Simulation summary

cubic aluminum nitride(110) surface (F-43m, cubic), 6.2 Å thin film by PBE+D3(BJ) → computed band-gap energy 2.52 eV; vs experiment: bulk AlN (zincblende, F-43m): band gap = 5.4 eV (298 K)
MnP-type tungsten phosphide(001) surface (Pnma, orthorhombic), 12.5 Å thin film by DFT (PBEsol) → computed band-gap energy 0.00 eV; vs experiment: bulk WP (Pnma): band gap = 0 eV (a metal, no gap)